Computed values

- monoclinic ScY₂NaS₄ (C2/m, No. 12), -3% uniaxial strain parallel to [010]: PET-MAD-S 1.6 (machine-learned potential) volume 20.2 Å³/atom
- cubic zirconium monosilicide (Fm3̄m, No. 225): PW91 volume 19.8 Å³/atom [experimental value: ZrSi (Cmcm): volume = 17.49 Å³/atom (diffraction)]